Computed values

beta-AgMgSb | PET-OMat-S (machine-learned potential) | elastic constant C44 14.20 GPa | Poisson's ratio (Hill average) 0.373 | longitudinal speed of sound in a polycrystal 3.560 km/s | transverse speed of sound in a polycrystal 1.603 km/s | elastic Debye temperature 189.7 K; vs experiment: AgMgSb (I-4c2): longitudinal speed of sound 3.36 km/s, transverse speed of sound 1.715 km/s
ordered Mg<sub>0.5</sub>Cd<sub>0.25</sub>Zn<sub>0.25</sub>S in I-42m | PET-MAD-S 1.6 (machine-learned potential) | elastic constant C44 32.85 GPa | Poisson's ratio (Hill average) 0.343 | longitudinal speed of sound in a polycrystal 5.333 km/s | transverse speed of sound in a polycrystal 2.610 km/s | elastic Debye temperature 309.4 K
LiGaSn2O6 in R3 | SevenNet-0 (machine-learned potential) | elastic constant C44 42.79 GPa | Poisson's ratio (Hill average) 0.320 | longitudinal speed of sound in a polycrystal 5.849 km/s | transverse speed of sound in a polycrystal 3.007 km/s | elastic Debye temperature 445.7 K
nickel | GGA-PBE | elastic constant C44 133.1 GPa | largest spin moment on one atom 0.714 μB; vs experiment: C44 124 GPa (cubic, single crystal, 298 K, adiabatic), ordered moment 0.6 μB (for Ni, reduced to saturation at 0 K)
In<sub>4</sub>GaAlSb<sub>6</sub> in P3m1 | PET-OMAD-S (machine-learned potential) | elastic constant C44 18.42 GPa | Poisson's ratio (Hill average) 0.290 | Vickers hardness (empirical estimate) 3.229 GPa | longitudinal speed of sound in a polycrystal 3.637 km/s | transverse speed of sound in a polycrystal 1.980 km/s | elastic Debye temperature 205.8 K
magnesium germanium nitride in P3m1 | MACE-MPA-0 (machine-learned potential) | elastic constant C44 53.96 GPa | Poisson's ratio (Hill average) 0.277 | longitudinal speed of sound in a polycrystal 7.271 km/s | transverse speed of sound in a polycrystal 4.039 km/s | elastic Debye temperature 577.1 K
Zn<sub>6</sub>Se<sub>5</sub>Te in P3m1 | SevenNet-0 (machine-learned potential) | elastic constant C44 17.22 GPa | Poisson's ratio (Hill average) 0.337 | longitudinal speed of sound in a polycrystal 3.955 km/s | transverse speed of sound in a polycrystal 1.961 km/s | elastic Debye temperature 225.2 K
AgCuSnBi in P3m1 | MACE-MPA-0 (machine-learned potential) | elastic constant C44 21.86 GPa | Poisson's ratio (Hill average) 0.360 | longitudinal speed of sound in a polycrystal 2.851 km/s | transverse speed of sound in a polycrystal 1.333 km/s | elastic Debye temperature 156.8 K
V<sub>3</sub>PdCu<sub>3</sub>In in P4mm | PET-MAD-S 1.6 (machine-learned potential) | elastic constant C44 83.57 GPa
Sr<sub>2</sub>AgGaO<sub>4</sub> in P4/mmm | MACE-MPA-0 (machine-learned potential) | elastic constant C44 14.68 GPa | Poisson's ratio (Hill average) 0.333 | longitudinal speed of sound in a polycrystal 4.941 km/s | transverse speed of sound in a polycrystal 2.474 km/s | elastic Debye temperature 328.3 K
YAlN<sub>2</sub> in P4/mmm | PET-OMat-S (machine-learned potential) | elastic constant C44 144.8 GPa
K<sub>4</sub>HI<sub>3</sub> in P4/mmm, in the K<sub>4</sub>HBr<sub>3</sub> lattice | SevenNet-0 (machine-learned potential) | elastic constant C44 3.95 GPa
ScZn<sub>2</sub> in I4/mmm | PET-OMAD-S (machine-learned potential) | elastic constant C44 61.30 GPa | Poisson's ratio (Hill average) 0.268 | longitudinal speed of sound in a polycrystal 4.810 km/s | transverse speed of sound in a polycrystal 2.709 km/s | elastic Debye temperature 352.7 K
InGa<sub>2</sub>AsSb<sub>2</sub> in I-4m2, in the InGa<sub>2</sub>PSb<sub>2</sub> lattice | PET-MAD-S 1.6 (machine-learned potential) | elastic constant C44 35.46 GPa | Poisson's ratio (Hill average) 0.296 | longitudinal speed of sound in a polycrystal 4.089 km/s | transverse speed of sound in a polycrystal 2.200 km/s | elastic Debye temperature 241.8 K
Ru<sub>2</sub>Co<sub>3</sub>Ni<sub>3</sub> in P4mm | SevenNet-0 (machine-learned potential) | elastic constant C44 85.14 GPa | Poisson's ratio (Hill average) 0.375 | longitudinal speed of sound in a polycrystal 5.574 km/s | transverse speed of sound in a polycrystal 2.492 km/s | elastic Debye temperature 370.4 K
ZrTa<sub>2</sub>Nb<sub>2</sub>N<sub>5</sub> in R-3m | PET-OMat-S (machine-learned potential) | elastic constant C44 154.3 GPa
PtCd<sub>2</sub> in Fm-3m | GGA-PBEsol | elastic constant C44 15.19 GPa
Mn<sub>3</sub>Ru<sub>3</sub>In<sub>2</sub>C<sub>2</sub> in P-4m2 | MACE-MPA-0 (machine-learned potential) | elastic constant C44 72.33 GPa
ZrNiGe half-Heusler | GGA-PBEsol | elastic constant C44 85.53 GPa
In<sub>3</sub>PAsSb in P3m1 | DFT-LDA (remark: doubtful) | elastic constant C44 23.46 GPa | Poisson's ratio (Hill average) 0.314 | Vickers hardness (empirical estimate) 3.631 GPa | longitudinal speed of sound in a polycrystal 4.008 km/s | transverse speed of sound in a polycrystal 2.086 km/s | elastic Debye temperature 227.1 K
ordered W<sub>0.5</sub>Mo<sub>0.5</sub>N in P3m1 | PET-OMat-S (machine-learned potential) | elastic constant C44 208.8 GPa | Poisson's ratio (Hill average) 0.264 | longitudinal speed of sound in a polycrystal 7.153 km/s | transverse speed of sound in a polycrystal 4.051 km/s | elastic Debye temperature 618.5 K
NbIr<sub>6</sub>Ge<sub>6</sub> in P6/mmm | MACE-MPA-0 (machine-learned potential) | elastic constant C44 24.09 GPa
ordered InSe<sub>0.5</sub>S<sub>0.5</sub> in P-3m1 | PET-MAD-S 1.6+D3(BJ) (machine-learned potential) | elastic constant C44 9.79 GPa | Poisson's ratio (Hill average) 0.282
Pb<sub>3</sub>C<sub>2</sub>Ge in P3m1 | MACE-MPA-0 (machine-learned potential) | elastic constant C44 14.49 GPa | Poisson's ratio (Hill average) 0.361 | longitudinal speed of sound in a polycrystal 2.932 km/s | transverse speed of sound in a polycrystal 1.369 km/s | elastic Debye temperature 162.4 K
gallium(III) nitride | GFN1-xTB (tight binding) | elastic constant C44 42.49 GPa | Poisson's ratio (Hill average) 0.270 | Vickers hardness (empirical estimate) 7.989 GPa | longitudinal speed of sound in a polycrystal 5.597 km/s | transverse speed of sound in a polycrystal 3.140 km/s | elastic Debye temperature 443.0 K; vs experiment: C44 105 GPa (298 K), Poisson's ratio 0.23 (biaxial strain, survey of literature data, x-ray lattice strain), Vickers hardness 12 GPa (295 K), longitudinal speed of sound 7.799 km/s (single crystal, average of measured single-crystal elastic constants), transverse speed of sound 4.44 km/s (from the single-crystal elastic constants), Debye temperature 600 K (wurtzite)
ZrWMoC2 in R3m | PET-OMat-S (machine-learned potential) | elastic constant C44 103.2 GPa | Poisson's ratio (Hill average) 0.281 | longitudinal speed of sound in a polycrystal 6.016 km/s | transverse speed of sound in a polycrystal 3.321 km/s | elastic Debye temperature 469.8 K
C<sub>3</sub>Si in P-4m2 | PET-OMAD-S (machine-learned potential) | elastic constant C44 284.1 GPa | Poisson's ratio (Hill average) 0.152 | Vickers hardness (empirical estimate) 37.03 GPa | longitudinal speed of sound in a polycrystal 13.35 km/s | transverse speed of sound in a polycrystal 8.546 km/s | elastic Debye temperature 1402 K
ordered Zn<sub>0.75</sub>Hg<sub>0.25</sub>Se<sub>0.25</sub>Te<sub>0.75</sub> in R3m | Stillinger-Weber (force field) | elastic constant C44 19.20 GPa
ordered ScAl<sub>0.5</sub>Ga<sub>0.5</sub>O<sub>3</sub> in R3 | MACE-MPA-0 (machine-learned potential) | elastic constant C44 77.98 GPa | Poisson's ratio (Hill average) 0.296 | longitudinal speed of sound in a polycrystal 8.228 km/s | transverse speed of sound in a polycrystal 4.428 km/s | elastic Debye temperature 668.9 K
ordered Si<sub>0.5</sub>Ge<sub>0.5</sub> in P3m1 | GFN1-xTB (tight binding) | elastic constant C44 29.04 GPa | Poisson's ratio (Hill average) 0.286 | Vickers hardness (empirical estimate) 5.685 GPa | longitudinal speed of sound in a polycrystal 5.906 km/s | transverse speed of sound in a polycrystal 3.230 km/s | elastic Debye temperature 376.1 K
Co<sub>3</sub>Ag in P-6m2 | PET-OMat-S (machine-learned potential) | elastic constant C44 41.35 GPa | Poisson's ratio (Hill average) 0.336 | longitudinal speed of sound in a polycrystal 4.919 km/s | transverse speed of sound in a polycrystal 2.445 km/s | elastic Debye temperature 350.1 K
Cd<sub>2</sub>AsCl in P3m1 | PET-OMat-S (machine-learned potential) | elastic constant C44 4.86 GPa | Poisson's ratio (Hill average) 0.348 | longitudinal speed of sound in a polycrystal 2.786 km/s | transverse speed of sound in a polycrystal 1.344 km/s | elastic Debye temperature 142.8 K